DFT results

When a P dopant on a S site (2-fold site) in PtGeS2Se (No. 12) (x_P = 12.5%) is calculated with HSE06 (remark: doubtful), the calculated largest spacing between adjacent energy levels near the Fermi level is 0.950 eV.
We ran HISS on La2CoPtO6 (No. 14) and found that its calculated largest spacing between adjacent energy levels near the Fermi level is 4.630 eV, its calculated energy gap between occupied and unoccupied states is 4.630 eV and its maximum local spin moment is 2.691 μB. As measured, La2CoPtO6 (P21/c) has an ordered moment of 2.8 μB (monoclinic double perovskite, for Co, 12 K, neutron powder diffraction).
When a neutral Cl self-interstitial in Sc7CoCl12 (No. 148) (supercell of 40 atoms) is calculated with HSE06, the calculated largest spacing between adjacent energy levels near the Fermi level is 0.644 eV, the calculated energy gap between occupied and unoccupied states is 0.644 eV, the M_tot per cell is 1 μB and the maximum local spin moment is 0.729 μB.
We ran r2SCAN on an As dopant on a P site (next to 3 Ca and 4 Zn) in Ca2Zn2P3 (No. 2) (1 out of 12) and found that its calculated largest spacing between adjacent energy levels near the Fermi level is 0.621 eV and its calculated energy gap between occupied and unoccupied states is 0.621 eV.
When a H dopant on an O site (2-fold site) in palmierite-type Ba3Nb2O8 (1 out of 16) is calculated with HSE06, the calculated largest spacing between adjacent energy levels near the Fermi level is 4.497 eV, the calculated energy gap between occupied and unoccupied states is 0.288 eV, the M_tot per cell is 1 μB and the maximum local spin moment is 0.458 μB.
We ran HSE06 on a Sb dopant on a P site (site 3 of 4) in In2PAs (No. 156) (1 out of 12) and found that its calculated largest spacing between adjacent energy levels near the Fermi level is 0.740 eV and its calculated energy gap between occupied and unoccupied states is 0.740 eV.
When Bi substituting for Ir in alpha-Li2IrO3 (C2/m) (1 in 6) is calculated with HSE06, the calculated largest spacing between adjacent energy levels near the Fermi level is 1.591 eV and the calculated energy gap between occupied and unoccupied states is 1.048 eV. Experimentally, undoped Li2IrO3 (C2/m) has a band gap of 0.34 eV (optical conductivity onset).
When La3AgSnS7 (No. 173) is calculated with evGW@r2SCAN, the calculated largest spacing between adjacent energy levels near the Fermi level is 4.283 eV and the calculated energy gap between occupied and unoccupied states is 4.283 eV.
We ran HSE06 on a neutral Mn-site vacancy in BaMg2MnSe4 (No. 11) (supercell of 32 atoms) (remark: doubtful: the moment doesn't fit the electron count, so bands are partly filled on this k-mesh) and found that its calculated largest spacing between adjacent energy levels near the Fermi level is 1.922 eV, its calculated energy gap between occupied and unoccupied states is 0.000 eV, its M_tot per cell is 4 μB and its maximum local spin moment is 4.197 μB.
When a neutral Ti-site vacancy (site 2 of 2) in NaLaTi2O6 (No. 146) (supercell of 40 atoms) is calculated with HSE06, the calculated largest spacing between adjacent energy levels near the Fermi level is 1.770 eV, the calculated energy gap between occupied and unoccupied states is 0.000 eV, the M_tot per cell is 4 μB and the maximum local spin moment is 0.762 μB.
We ran rSCAN on a Ga dopant on a Mg site (site 1 of 2) in Mg3CdO4 (No. 31) (1 out of 12) and found that its calculated largest spacing between adjacent energy levels near the Fermi level is 2.462 eV and its calculated energy gap between occupied and unoccupied states is 0.000 eV.
When Mo substituting for Si in BaSiP2O8 (C2/m) (1 in 4) is calculated with r2SCAN, the calculated largest spacing between adjacent energy levels near the Fermi level is 1.781 eV and the calculated energy gap between occupied and unoccupied states is 0.593 eV.
When 21R-SiC (R3m) is calculated with LDA, the calculated largest spacing between adjacent energy levels near the Fermi level is 1.806 eV and the calculated energy gap between occupied and unoccupied states is 1.806 eV. Experimentally, it has a band gap of 2.86 eV (21R, 4.2 K, indirect, exciton gap (exciton binding energy not added)).
We ran HSE06 on a Ta dopant on a Zn site in LiNbO3-type ZnSnO3 (1 out of 8) and found that its calculated largest spacing between adjacent energy levels near the Fermi level is 1.633 eV and its calculated energy gap between occupied and unoccupied states is 0.000 eV. In the lab, undoped ZnSnO3 (R3c) shows a band gap of 3.4 eV.
We ran HSE06 on a Pb dopant on an In site (site 7 of 7) in In7GaP6As2 (No. 156) (1 out of 21) and found that its calculated largest spacing between adjacent energy levels near the Fermi level is 0.224 eV and its calculated energy gap between occupied and unoccupied states is 0.000 eV.
When a neutral Cu antisite on the Ta site in SrCuTaS4 (No. 11) (supercell of 28 atoms) is calculated with DD-RSH-CAM, the calculated largest spacing between adjacent energy levels near the Fermi level is 2.465 eV and the calculated energy gap between occupied and unoccupied states is 1.108 eV.
When Se substituting for O (3-fold site) in Na2MnTeO6 (R3) (1 in 24) is calculated with MS-B86bl, the calculated largest spacing between adjacent energy levels near the Fermi level is 1.443 eV and the calculated energy gap between occupied and unoccupied states is 1.443 eV.
We ran r2SCAN0 on In7AlPAs7 (No. 25) and found that its calculated largest spacing between adjacent energy levels near the Fermi level is 1.489 eV and its calculated energy gap between occupied and unoccupied states is 1.489 eV.
We ran HSE06 on palmierite-type Ba3V2O8 and found that its calculated largest spacing between adjacent energy levels near the Fermi level is 5.385 eV and its calculated energy gap between occupied and unoccupied states is 5.385 eV. As measured, it has an optical gap of 3.57 eV (powder, diffuse reflectance edge).
When an Yb dopant on a Sc site in LiScAuAl (No. 216) (1 out of 8) is calculated with HSE06 (remark: 4f levels left out), the calculated largest spacing between adjacent energy levels near the Fermi level is 0.566 eV and the calculated energy gap between occupied and unoccupied states is 0.000 eV.
We ran HSE06 on a Sb dopant on a Se site in Cu2CdSiS2Se2 (No. 42) (1 out of 8) (remark: doubtful) and found that its calculated largest spacing between adjacent energy levels near the Fermi level is 0.659 eV.
When Cd4SSeTe2 (No. 38) is calculated with DD-r2SCANH, the calculated largest spacing between adjacent energy levels near the Fermi level is 1.600 eV and the calculated energy gap between occupied and unoccupied states is 1.600 eV.
We ran HSE06 on a Na dopant on a Gd site in hexagonal Gd2O3 (No. 164) (x_Na = 8.33%) and found that its calculated largest spacing between adjacent energy levels near the Fermi level is 4.962 eV, its calculated energy gap between occupied and unoccupied states is 0.000 eV, its M_tot per cell is 75 μB and its maximum local spin moment is 6.847 μB. In the lab, undoped Gd2O3 (Ia-3) shows a band gap of 5.3 eV (approximate).
When B3Si (Imma) is calculated with HSE06, the calculated largest spacing between adjacent energy levels near the Fermi level is 2.154 eV and the calculated energy gap between occupied and unoccupied states is 2.154 eV. Measurements on it find a band gap of 2.0 eV (diffuse reflectance).